Computed values

With r²SCAN, we obtain for Ho3Te2 (space group Pnma) a rigidity modulus of 39 GPa and a Young's modulus (Y) of 99 GPa.
With r²SCAN, we obtain for rhombohedral lithium magnesium manganese nitride Li3MgMnN3 (space group R-3, No. 148) a theoretical density of 3.00 g/cc, a decomposition energy (negative if stable) of 95 meV per atom and a cohesive energy of 3.65 eV atom⁻¹.
With r²SCAN, we obtain for hydrogen in an interstitial position in orthorhombic lanthanum iridium oxide LaIrO3 (space group Pnma, No. 62) an E_bind (single H interstitial) of -1.59 eV, a partial atomic volume of a single added H atom of 7.0 Å³ and a H-induced change in net cell magnetic moment (one atom added) of 1 Bohr magnetons.
Calculations on orthorhombic SiB3 (space group Imma, No. 74) with HSE yield a calculated band-gap energy of 2.2 eV. Experimentally, it has a band gap of 2.0 eV (diffuse reflectance).
With r²SCAN, we obtain for Cs2NaGdCl6 double perovskite (remark: the magnetic order is undecided) a magnetic moment per atom of 0.7 μ_B/atom.
With the study of doping limits (r2SCAN, against HSE06's band edges), we obtain for zinc-blende GaN an EC − EF at the n-type doping limit of -1.51 eV, a p-type doping limit above the VBM of 0.10 eV and a lower of the n-type and p-type doping limits of -1.51 eV.
Calculations on triclinic Ba3(PSe4)(PO4) (space group P-1, No. 2) with r2SCAN+rVV10 yield a formation energy of -2.3 eV atom⁻¹.
Calculations on aluminum in an interstitial position in orthorhombic MgSnAsP (space group I212121, No. 24) with r2SCAN+rVV10, against HSE06's band edges yield a position of the defect's donor level below E_CBM of 0.39 eV, an acceptor charge transition level referenced to the VBM of 1.64 eV and a trap depth of the deepest defect level, relative to the nearest band edge of 0.58 eV.
Calculations on ScSbSe3 (space group Pnma) with r2SCAN+rVV10 yield a calculated band-gap energy of 1.3 eV.
Calculations on BeCr2O4 (space group Pnma) with r2SCAN+rVV10 yield a formation energy of -2.6 eV atom⁻¹.
With r2SCAN+rVV10, we obtain for argutite (GeO2) a theoretical density of 6.26 g/cc, a decomposition energy (negative if stable) of -526 meV per atom and a cohesive energy of 5.16 eV atom⁻¹. Experiment gives GeO2 (P42/mnm) a density of 6.2777 g/cm³ (rutile, 298 K, X-ray density) and a cohesive energy of 4.9919 eV per atom (tetragonal, 0 K).
With the study of adsorption in the RPA (on RPBE's orbitals and structures), we obtain for monoclinic titanium tungsten carbide Ti2W2C3(3 1 -1) (space group C2/m, No. 12) a RPA energy of atop CO relative to its most stable non-atop site of 0.43 eV.